Computed values

AgTaS3 (Cmcm) / DFT-r2SCAN / volume 18.6 Å³/atom [measured: volume 18.39 Å³/atom (diffraction)]
tetragonal Ti4VSi3 (I4/mcm) / r2SCAN+rVV10 / volume 14.6 Å³/atom
orthorhombic PrNiSi2 (Cmcm) / DFT-r2SCAN / volume 17.5 Å³/atom
V12Sn3Si (Pmmm) / DFT-r2SCAN / volume 14.7 Å³/atom
monoclinic Ba24Sc23InO60 (Pm) / DFT-r2SCAN / volume 15.7 Å³/atom
Zr4C3N (R-3m) / DFT-PBEsol / volume 12.5 Å³/atom
tetragonal ScMo2O6 (P42/mnm), non-spin-polarized / DFT-r2SCAN / volume 11.3 Å³/atom
tetragonal Rh3SnB (I4/mcm) / DFT-r2SCAN / volume 13.9 Å³/atom
Zr3FeN (Cmcm) / DFT-r2SCAN / volume 16.4 Å³/atom
orthorhombic NbPtGe (Pnma) / DFT-r2SCAN / volume 16.0 Å³/atom
tetragonal TiSi15S32 (I-4) / B3LYP / volume 24.3 Å³/atom
hexagonal LuPb2 (P6/mmm) / DFT-r2SCAN / volume 28.9 Å³/atom [measured: LuPb2 (I4/mmm): volume 30.03 Å³/atom (diffraction)]
orthorhombic Sr2MgBi2 (Cmc21) / r2SCAN+rVV10 / volume 35.3 Å³/atom
cubic Ca3AgO4 (Pm-3m) / DFT-r2SCAN / volume 13.3 Å³/atom
triclinic Hf15TcO32 (P1) / DFT-r2SCAN / volume 11.5 Å³/atom
tetragonal Y2Sc2Ga2O (I4/mmm) / r2SCAN+rVV10 / volume 20.1 Å³/atom